r²SCAN run on LuSc3Mn4Si4 [Pm, monoclinic] finished: shear modulus μ = 71 GPa, E-modulus = 169 GPa
r²SCAN run on cation-ordered rock-salt Li3NbO4 finished: shear modulus μ = 65 GPa, E-modulus = 161 GPa
r²SCAN run on Pr9In3N2 [P-3m1, trigonal] finished: shear modulus μ = 34 GPa, E-modulus = 85 GPa
r²SCAN+rVV10 run on LaLuTe6 [Amm2, orthorhombic] finished: shear modulus μ = 24 GPa, E-modulus = 62 GPa
r²SCAN+rVV10 run on IrCuAl2 [P4/mmm, tetragonal] finished: shear modulus μ = 96 GPa, E-modulus = 247 GPa
r²SCAN run on ThB12 [Fm-3m, cubic] finished: shear modulus μ = 221 GPa, E-modulus = 504 GPa
r²SCAN+rVV10 run on K6Si2O7 [P21/c] finished: shear modulus μ = 24 GPa, E-modulus = 62 GPa
r²SCAN run on Si2Se [Cmcm, orthorhombic] finished: shear modulus μ = 21 GPa, E-modulus = 50 GPa
r²SCAN+rVV10 run on CsNaS [P4/nmm, tetragonal] finished: shear modulus μ = 12 GPa, E-modulus = 32 GPa
r²SCAN+U run on alpha-MnO2 finished: shear modulus μ = 51 GPa, E-modulus = 136 GPa
r²SCAN+rVV10 run on PbS3 [P2_1/m, monoclinic] finished: shear modulus μ = 13 GPa, E-modulus = 31 GPa
r²SCAN+U run on CoAs2O6 [P-31m, trigonal] finished: shear modulus μ = 86 GPa, E-modulus = 221 GPa
r²SCAN+U run on Fe2TiO5 [C2/c] finished: shear modulus μ = 89 GPa, E-modulus = 233 GPa
r²SCAN run on MnCoRu14 [P4/mmm] finished: shear modulus μ = 168 GPa, E-modulus = 422 GPa
r²SCAN run on NaHf4N5 [I4/m] finished: shear modulus μ = 177 GPa, E-modulus = 427 GPa
GGA-PBEsol run on Ca2Pd4As3 [I-4m2, tetragonal] finished: shear modulus μ = 21 GPa, E-modulus = 59 GPa
r²SCAN run on AgSc16Mo7O48 [Fmmm, orthorhombic] finished: shear modulus μ = 86 GPa, E-modulus = 224 GPa
r²SCAN run on Li3Pu2Rh4 [P-3m1, trigonal] finished: shear modulus μ = 28 GPa, E-modulus = 77 GPa
r²SCAN run on hexagonal NbSi2 finished: shear modulus μ = 152 GPa, E-modulus = 358 GPa [lab value: shear modulus = 153.2 GPa (single crystal, resonant ultrasound spectroscopy), Young's modulus = 362 GPa]
r²SCAN+U+rVV10 run on SrFe2(P2O7)2 [P-1, triclinic] finished: shear modulus μ = 47 GPa, E-modulus = 118 GPa
r²SCAN+rVV10 run on C6H5ON2Cl [P2_1/c, monoclinic] finished: shear modulus μ = 7 GPa, E-modulus = 19 GPa
r²SCAN run on YbZn2 [Imma] finished: shear modulus μ = 30 GPa, E-modulus = 76 GPa
r²SCAN run on Hf2V2C3 [C2/m] finished: shear modulus μ = 152 GPa, E-modulus = 368 GPa
r²SCAN+rVV10 run on Zr4TiSiSb2 [I4/mcm, tetragonal] finished: shear modulus μ = 69 GPa, E-modulus = 176 GPa